DFT results

| formula | symmetry | case | theory | remark | result | measured |
|---|---|---|---|---|---|---|
| CsGaVO4 | Imm2, orthorhombic | - | PBE+U | - | atomic volume 19.9 Å³ per atom | - |
| MgHgF3 | Pm-3m | - | DFT (LDA) | - | density of states within about 0.2 eV of the Fermi energy 0.414 states/eV per atom | - |
| Fe3NiB2 | Fmm2, orthorhombic | - | DFT-PBEsol | - | net magnetization 0.99 μB per atom | - |
| Au3NbSe4 | P-43m, cubic | - | DFT-PBEsol | - | formation energy from the elements -0.17 eV per atom | - |
| TlSbO2 | P4mm, tetragonal | -1.5% biaxial strain in the (001) plane | PBE+D3(BJ) | - | total (electronic + ionic) dielectric constant 17.0 | - |
| ordered Mg0.5Zn0.5O | Cm, monoclinic | at 2 GPa | DFT-r2SCAN | - | unit-cell parameter a 11.65 angstrom; unit cell dimension b 3.252 angstrom; lattice constant c 5.592 angstrom; crystal density 4.335 g/cm^3; ⟨d_NN⟩ 1.955 angstrom; shortest center-to-vertex distance in the Mg coordination polyhedron 1.949 angstrom | - |
| NbWCN | Pmm2, orthorhombic | -1.5% biaxial strain in the (010) plane | DFT-PBEsol | without LO-TO splitting | ω_max(Γ) 691 1/cm | - |
| Lu3GaN4 | Pm-3m | - | DFT-PBE | doubtful: it includes the strain energy of another functional's geometry | formation energy from the elements -1.35 eV per atom | - |
| LuIn2Al | P4/mmm | on the lattice of LuIn2Ga | PW91 | doubtful: the k-mesh, or the interpolation on it, may be too coarse | density of states within about 0.2 eV of the Fermi energy 0.455 states/eV per atom; average band velocity magnitude at E_F 6.606 10⁵ m/s | - |
| nickel monosilicide | Pmmn, orthorhombic | -1.2% uniaxial strain along [010] | DFT-r2SCAN | - | min. optical phonon freq. at Γ (imag. as negative) 185.7 1/cm | - |
| bismuth monotelluride | P-3m1, trigonal | +1.6% biaxial strain in the (0001) plane, other dimensions held | PBE+D3(BJ) | - | strain-induced change in total energy 5.355 meV/atom; mean biaxial stress (tension positive) 1.488 GPa | - |
| InGa7Se7S | P3m1 | - | PBE+D3(BJ) | - | formation energy from the elements -0.55 eV per atom | - |
| aluminum niobate | Pnc2, orthorhombic | -2.25% biaxial strain in the (100) plane | DFT-PBEsol | - | maximum distance from Al to its first-shell neighbors 1.969 angstrom; ε_zz (z normal to the (100) plane) 1.516 % | - |
| rock-salt nickel(II) oxide | - | -2% biaxial strain in the (001) plane | MACE-MPA-0 (machine-learned potential) | not the ground state | strain-induced change in total energy 9.723 meV/atom; mean biaxial stress (tension positive) -8.367 GPa | - |
| ordered Sn0.25Ge0.5Si0.25O2 | Cmmm, orthorhombic | - | rigid-ion Morse (force field) | - | Voigt–Reuss–Hill shear modulus 149.2 GPa; polycrystalline Young's modulus (Hill) 376.8 GPa; isotropic Poisson ratio (VRH) 0.263; v_L (polycrystal) 8.819 km/s; v_t (polycrystal) 5.001 km/s; Θ_D (elastic) 775.1 K | - |
| GeSc2Te4 | Cmme | - | RPBE | doubtful: it includes the strain energy of another functional's geometry | formation energy from the elements -0.79 eV per atom | - |
| Al4NbRu5 | P4/m, tetragonal | +3% shear strain between [110] and [001] | DFT-PBEsol | - | density of states within about 0.2 eV of the Fermi energy 0.570 states/eV per atom; strain-induced change in total energy 4.774 meV/atom; shearing stress 3.718 GPa | - |
| CaZn3O4 | I-42m, tetragonal | +1% uniaxial strain along [100] | DFT (LDA) | - | atomic volume 12.5 Å³ per atom | - |
| indium niobate | P-4m2, tetragonal | at 2 GPa | GW (G0W0@PBE) | - | calculated band gap 3.04 eV | - |
| RhCo | P3m1 | - | DFT-PBE | not the ground state | min. optical phonon freq. at Γ (imag. as negative) 93.36 1/cm | - |
| lithium chloride | F-43m, cubic | - | rev-vdW-DF2 | - | bulk modulus K 24 GPa | LiCl (rocksalt, Fm-3m): bulk modulus 29.8 GPa (293 K) |
| HfTiAs2Br2 | - | sheet, +2% biaxial strain in its plane | PET-MAD-S 1.6+D3(BJ) (machine-learned potential) | - | strain-induced change in total energy 7.101 meV/atom; average in-plane stress (tensile positive) 1.365 N/m | - |
| Li6CO | P-6m2, hexagonal | - | DFT-r2SCAN | - | density of states within about 0.2 eV of the Fermi energy 0.080 states/eV per atom | - |
| YIn5N6 | P-3m1, trigonal | - | DFT-PBEsol | - | calculated band gap 0.42 eV | - |
| RbK5Br6 | C2/m, monoclinic | - | DFT-PBEsol | - | direction-averaged hole mass m_h (harmonic mean) 1.269 m₀; Voigt–Reuss–Hill shear modulus 8.00 GPa; polycrystalline Young's modulus (Hill) 20.47 GPa | - |
| Ag5CuIn2 | Pm | - | DFT-PBEsol | - | formation energy from the elements -0.03 eV per atom | - |
| B3Al3N4P2 | Cm, monoclinic | - | DFT-PBEsol | - | avg. 1NN shell distance (B site) 1.884 angstrom | - |
| MgZn3O4 | P3m1 | - | GW (G0W0@PBE) | - | calculated band gap 2.54 eV | Mg0.25Zn0.75O (alloy, wurtzite, P63mc): band gap 3.8 eV (film, 300 K, optical absorption) |
| FeTi2S2Se2 | C2/m, monoclinic | - | GFN1-xTB (tight binding) | doubtful: it relaxed to a cell whose proportions differ from the given one's by over 8% | density of states at the Fermi level 2.322 states/eV per atom | - |
| ordered GeS0.25Te0.75 | Pm, monoclinic | - | rev-vdW-DF2 | - | formation energy from the elements -0.14 eV per atom | - |
| ordered Sn0.25Si0.75 | P-4m2, tetragonal | +0.75% uniaxial strain along [110] | DFT-PBE | without LO-TO splitting | ω_max(Γ) 439 1/cm | - |
| In2AlP3 | I-4m2, tetragonal | on the lattice of In2AlAs3 | PW91 | - | direction-averaged hole mass m_h (harmonic mean) 0.109 m₀ | - |